DFT results

Within vdW-DF-cx, InSc₂N₃ (110) in I4/mmm (6.7 Å thin film) is found to have an EA of 2.79 eV.

Within PBEsol, the (010) surface of CoFe in Cmmm (8.0 Å film) is found to have a DOS within ~0.2 eV of EF of 0.992 states/eV per atom, a spin polarisation in the vicinity of the Fermi level of -66.27 % and a maximum local spin moment of 2.798 Bohr magnetons.

PtNa₂O₂ (010) in Immm (4.6 Å thin film) was studied in PBE, where its average nearest-neighbor distance equals 2.142 Å, its geometric slab thickness excluding atomic radii equals 2.360 Å and its closest atom–atom distance equals 2.061 Å.

CoFeSi₂ in P2₁ was studied in HSE03, where its maximum local spin moment equals 0.688 Bohr magnetons.

The point defect Te_Se in Sn₂S₃Se in Ima2 (1-in-4 replacement) was studied in PBE, where its calculated largest spacing between adjacent energy levels near the Fermi level equals 0.448 eV and its calculated energy gap between occupied and unoccupied states equals 0.448 eV.

Within PBE, CoRh (11-20) in R-3m (5.3 Å thin film) is found to have an average nearest-neighbor distance of 2.482 Å, a geometric slab thickness excluding atomic radii of 3.917 Å and a closest atom–atom distance of 2.440 Å.

BiAsO₄ (001) in I4₁/a (8.7 Å thin film) was studied in BLYP (remark: doubtful: it includes the strain energy of another functional's geometry), where its specific surface energy equals 0.28 J/m².

As measured, MgO (Fm-3m) has a static permittivity of 9.6 (cubic). Within PBEsol, MgO in Fm-3m is found to have a static k value of 10.0.

The neutral point defect Va_S in CoSO in P3m1 (27 atoms per supercell) was studied in PBEsol (remark: doubtful), where its DOS within ~0.4 eV of EF equals 0.900 states/eV per atom and its spin polarisation in the vicinity of the Fermi level equals -14.05 %.

As measured, LuLaO3 (Pnma) has an optical gap of 5.6 eV (at an unstated temperature, on a single crystal). LuLaO₃ (11-20) in P3m1 (7.5 Å thin film) was studied in HSE06, where its calculated lowest direct bandgap equals 4.191 eV.

Within PBE, a two-dimensional (2D) nanosheet of InScBiSbTe₆ is found to have an ionization potential of 5.16 eV.

The point defect Bi_Sn in Sn₂Au₇Cs₄ in R-3m (1-in-4 replacement) was studied in r2SCAN, where its substitution energy equals 0.36 eV.

The (100) surface of Ga3Al2As3Sb2 in I-4m2 (8.4 Å film) was studied in LDA (remark: doubtful: it includes the strain energy of another functional's geometry), where its specific surface energy equals 0.74 J/m².

The point defect P_Si (next to 4 Si) in GeSi₂ in P3m1 (1-in-36 replacement) was studied in PBEsol, where its lattice parameter a equals 3.894 Å, its lattice parameter c equals 9.476 Å, its average bond length at the dopant site (4 nearest neighbors) equals 2.356 Å and its relative variation of the volume per atom equals -0.481 %.

Within PET-OMAD-S (machine-learned potential), the neutral point defect Va_C (site 3 of 3) in Si₇C₃ in Cm (supercell size: 30 atoms, chemical potential limit: Si-rich) is found to have a formation enthalpy of -0.87 eV.

A film with its surfaces parallel to the (110) planes of WGeSi (thickness ≈ 14 Å) was studied in PBE, where its electron work function equals 4.33 eV.

Within LDA, the neutral point defect Va_Mn in MnS in R-3m (supercell size: 28 atoms, chemical potential limit: Mn-rich) (remark: doubtful: it includes the strain energy of another functional's geometry) is found to have a formation enthalpy of 1.05 eV.

Within r²SCAN+rVV10, the (100) surface of CeCo2Si2 in I4/mmm (5.8 Å film) (remark: doubtful) is found to have a DOS within ~0.2 eV of EF of 1.522 states/eV per atom.

TiGeSb (100) in P4/nmm (3.7 Å thin film) was studied in PBEsol, where its electron work function equals 4.39 eV.

Within PBEsol, Al₂LiNaO₄ in C2/m is found to have an average electron effective mass of 0.44 mₑ.

InTlP₂ (11-20) in R3m (10.7 Å thin film) was studied in PBE, where its specific surface energy equals 0.48 J/m².

Within LDA, PbGeO3 in C2/m (remark: doubtful: it includes the strain energy of another functional's geometry) is found to have a formation energy from the elements of -1.56 eV atom⁻¹.

Within r2SCAN, a neutral vanadium antisite on the Mo site in MoVN₂ in P6₃/mmc (32 atoms per supercell) is found to have a DOS within ~0.4 eV of EF of 0.287 states/eV per atom.

In3Al3P2Sb4 in Cm was studied in PBEsol (remark: doubtful: it includes the strain energy of another functional's geometry), where its formation energy from the elements equals -0.11 eV atom⁻¹.